crystal; symmetry; case; method; lattice thermal conductivity along c at 300 K by the Boltzmann equation in r2SCAN [W/(m K)]; measured
cadmium telluride; -; temperature: 300; r²SCAN+rVV10; 5.60; thermal conductivity = 7.5 W/(m K) (300 K)
K2TiO2S; Cmcm; temperature: 300; r²SCAN+rVV10; 6.41; -